DFT results

- Cs₄Sb₄TeSe₄S₃ [#2]: r²SCAN+rVV10 density 4.63 g/cm³, energy above competing phases 9 meV/atom, cohesive energy 3.13 eV/atom
- GaIn₁₃MnMgLiAs₁₆(011̄) slab [#1]: DFT (r2SCAN) adsorption energy of whole H2O in r2SCAN -1.06 eV
- MnMg₂O₄ [#91]: r²SCANh calculated band gap 4.01 eV
- ZnBe3Te4 [P3m1]: r²SCAN+rVV10 bulk modulus 58 GPa
- CdNa₂Te₂ [#72], Te vacancy: the study of a defect in DD-RSH-CAM (with r²SCAN+rVV10's lattice and size correction) defect's donor level by DD-RSH-CAM, below the conduction-band bottom 1.66 eV, distance of the anion vacancy's deepest level from a band edge, by DD-RSH-CAM 1.15 eV
- InAuZr [#216]: DFT (r2SCAN) calculated band gap 0.58 eV
- AgTaF6 [P42/mcm]: DFT (r2SCAN) volume 14.7 Å³/atom [measured: volume 14.98 Å³/atom (diffraction)]
- Si₃B₂N₆ [#217]: DFT (r2SCAN) magnetic moment 0.00 μB/atom
- ScLiGeO₄ [#91]: DFT (r2SCAN) shear modulus 77 GPa, Young's modulus 195 GPa
- Li2PdGeO4 [Pnnm], (101) surface: DFT (r2SCAN) work function 5.09 eV
- WNbSi [#189]: DFT (r2SCAN) shear modulus 127 GPa, Young's modulus 326 GPa
- Pt₂Ni₄W₃ [#11], neutral Ni vacancy, nickel-rich environment: DFT (r2SCAN) formation energy 1.86 eV
- Zn5Ga10Ge5As6P14 [P1]: DFT (r2SCAN) bulk modulus 81 GPa
- Al₄GaTi₂Ge(011) slab [#65], slab: large: BEEF-vdW, on RPBE's structures adsorption energy of H by BEEF-vdW -0.28 eV, adsorption energy of N by BEEF-vdW -1.46 eV, adsorption energy of H less that of N by BEEF-vdW 1.18 eV
- Co(H₂PO₂)Cl·H₂O [#61]: r²SCAN+U+rVV10 bulk modulus 27 GPa
- Ni₂YSi₂(103) slab [#139], spin-unpolarized: DFT (r2SCAN) work function 4.13 eV
- NbSCl [#58]: HSE06+D3 magnetic moment 0.00 μB/atom
- PbLi₂GeS₃ [#160]: DFT (r2SCAN) formation energy -0.83 eV/atom
- In11Ga12Ge2P23 [Pm]: r²SCANh calculated band gap 0.96 eV
- Mo₈Sc₃N₁₆ [#166]: DFT (r2SCAN) volume 10.1 Å³/atom
- AlGaSe₃ [#141]: r²SCAN+rVV10 magnetic moment 0.00 μB/atom
- Zn₁₆AgGe₈Si₈As₃₁ [#1]: r²SCANh calculated band gap 1.14 eV
- Al₂ZnCuLiSe₂S₃ [#20]: hybrid DFT (HSE06) volume 20.5 Å³/atom
- SmLa₃Si₄O₅N₆ [#198]: DFT (r2SCAN) shear modulus 58 GPa, Young's modulus 151 GPa
- CuLiSiS₃(001) slab [#4]: r²SCAN+rVV10 semilocal electron affinity 2.95 eV, semilocal ionisation energy 5.12 eV
- NiSbO₄(010) slab [#65]: DFT (r2SCAN) surface energy 0.52 J/m2
- Mo₄SeS₇ [#186]: hybrid DFT (HSE06) calculated band gap 1.56 eV
- K₃SbH₂ [#99]: r²SCAN+rVV10 formation energy -0.42 eV/atom
- rutile TiO₂(110) slab [#136]: DFT (r2SCAN) adsorption energy of whole CH4 in r2SCAN -0.19 eV
- TiP(101̄0) slab [#194]: the study of adsorption in HSE06 (starting from r²SCAN's structures) adsorption energy of H by HSE06 -0.47 eV, adsorption energy of CO by HSE06 -0.89 eV, adsorption energy of H less that of CO by HSE06 0.42 eV
- CsSe3S3 [P1]: hybrid DFT (HSE06) calculated least direct gap 2.19 eV
- NbNaO₃ [#9]: DFT (r2SCAN) bulk modulus 46 GPa [measured: NbNaO3 (Pbcm): bulk modulus 157.5 GPa (298 K)]